Computed values

Formula & Space group & Functional & Result & observed \\
\hline
D019 Fe3Sn & P63/mmc & r2SCAN meta-GGA & largest local moment 2.78 Bohr magnetons; magnetisation μ0M 1.64 T; abs(P(EF)) 32 %; energy by which FM order is favored over the best competing order 49 meV per magnetic atom & ordered moment = 2.2 μB (for Fe, saturation magnetisation), saturation magnetisation = 1.48 T (300 K) \\
Al₄Cu₃Mn (101̄4) & No. 166 & r2SCAN meta-GGA & surface energy σ 1.40 J/m^2 & - \\